We ran r2SCAN meta-GGA on neutral V_Ga (site 4 of 4) in monoclinic Ga₅AuTe₈ (space group C2) (supercell size: 56 atoms, reference: pure elements) and found that its formation enthalpy is 2.07 eV.
We ran HSE06+D3(BJ) on a sheet of InGeTe3 (space group P-31m) (4 layers) and found that its computed minimum direct band gap is 1.187 eV.
We ran BEEF-vdW on the (110) surface of tetragonal MgBa₈ (space group I4/mmm) (d_slab = 10.1 Å) (remark: doubtful: it includes the strain energy of another functional's geometry) and found that its surface formation energy is 0.36 J/m².
When TiRh3 (space group Pm-3m) is calculated with DFT (PBEsol), the average volume per atom is 13.7 Å^3/atom. Experiment gives it a volume of 13.96 Å³/atom (diffraction).